Calculated properties

hexagonal K1 Na1 O6 Os1 Ru1 [P6_3mc]
functional: hybrid DFT (HSE06)
calculated direct band gap: 1.18 eV

tetragonal ordered Hg0.25Cd0.75Se [P-4m2]
functional: hybrid DFT (HSE06)
calculated direct band gap: 1.04 eV

hexagonal Hf3 Ni1 Se6 [P6_3cm]
functional: hybrid DFT (HSE06)
calculated direct band gap: 1.44 eV

SrAu2O4 [I41/a]
functional: DFT (r2SCAN)
calculated direct band gap: 1.96 eV

cubic Ge1 Na16 Te12 Tl4 [I23]
functional: hybrid DFT (HSE06)
calculated direct band gap: 1.17 eV
crystal density: 4.54 g/cm^3
formation energy ΔEcp relative to the most competing phases: 88 meV atom⁻¹

PdSeS [P212121]
functional: hybrid DFT (HSE06)
calculated direct band gap: 1.54 eV
measured: PdSeS (alloy, Pbca): band gap 0.65 eV

rhombohedral LaAlO3 [R-3c]
functional: r2SCANh
calculated direct band gap: 5.26 eV
bandgap calculated with spin–orbit coupling (SOC): 5.21 eV
crystal density: 6.56 g/cm^3
formation energy ΔEcp relative to the most competing phases: -73 meV atom⁻¹
measured: band gap 5.6 eV (single crystal, optical measurement), band gap 5.6 eV (perovskite), density 6.532 g/cm³ (perovskite, from unit-cell volume)

orthorhombic hafnium oxide [Pca2_1]
functional: hybrid DFT (HSE06)
calculated direct band gap: 6.33 eV
measured: HfO2 (phase not stated): smallest direct gap 5.9 eV

AlGe2Si2As [P3m1]
functional: r2SCAN+rVV10
calculated direct band gap: 0.84 eV

orthorhombic oxygen difluoride [Aea2]
functional: HSEsol
calculated direct band gap: 6.43 eV
crystal density: 1.47 g/cm^3
formation energy ΔEcp relative to the most competing phases: 45 meV atom⁻¹

Pb2Re2O9 [P-1]
functional: hybrid DFT (HSE06)
calculated direct band gap: 3.72 eV
bandgap calculated with spin–orbit coupling (SOC): 3.66 eV

SF4 [Fdd2]
functional: hybrid DFT (HSE06)
calculated direct band gap: 6.63 eV

tetragonal Cl3 O3 Ta2 [P4/mmm]
functional: hybrid DFT (HSE06)
calculated direct band gap: 1.85 eV
crystal density: 3.55 g/cm^3
formation energy ΔEcp relative to the most competing phases: 4 meV atom⁻¹

Al3SbTe3 [Amm2]
functional: hybrid DFT (HSE06)
calculated direct band gap: 1.41 eV

rhombohedral barium nickelate [R-3m]
functional: hybrid DFT (HSE06)
calculated direct band gap: 1.95 eV
crystal density: 6.40 g/cm^3
formation energy ΔEcp relative to the most competing phases: 87 meV atom⁻¹

tetragonal Ga4 In4 Te19 Tl2 [P-4]
functional: hybrid DFT (HSE06)
calculated direct band gap: 1.56 eV

In6RuSi2O8 [Fm-3m]
functional: r2SCANh
calculated direct band gap: 1.26 eV
bandgap calculated with spin–orbit coupling (SOC): 0.97 eV
crystal density: 6.49 g/cm^3
formation energy ΔEcp relative to the most competing phases: 166 meV atom⁻¹

Pb2HfTiO6 [P21/c]
functional: hybrid DFT (HSE06)
calculated direct band gap: 3.48 eV
bandgap calculated with spin–orbit coupling (SOC): 3.45 eV

CuScSe2 [P3m1]
functional: hybrid DFT (HSE06)
calculated direct band gap: 2.31 eV
crystal density: 5.21 g/cm^3
formation energy ΔEcp relative to the most competing phases: 10 meV atom⁻¹
measured: CuScSe2 (trigonal, P-3): density 5.39 g/cm³ (X-ray)

tetragonal Be1 Te2 Zn1 [I-42d]
functional: r2SCAN+rVV10
calculated direct band gap: 2.41 eV

tetragonal TiSnO3
functional: hybrid DFT (HSE06)
calculated direct band gap: 3.32 eV
bandgap calculated with spin–orbit coupling (SOC): 2.13 eV
measured: TiSnO3 (R-3): band gap 1.82 eV (powder, diffuse reflectance)

Tl2CuCdScTe4 [Cm]
functional: hybrid DFT (HSE06)
calculated direct band gap: 1.75 eV

orthorhombic hafnium germanate [Cmmm]
functional: hybrid DFT (HSE06)
calculated direct band gap: 3.37 eV
bandgap calculated with spin–orbit coupling (SOC): 3.37 eV

Cu3VO4 [I-42m]
functional: r2SCAN+U
calculated direct band gap: 0.54 eV
measured: optical gap 1.17 eV (roughly, at an unstated temperature, by diffuse reflectance, on a powder)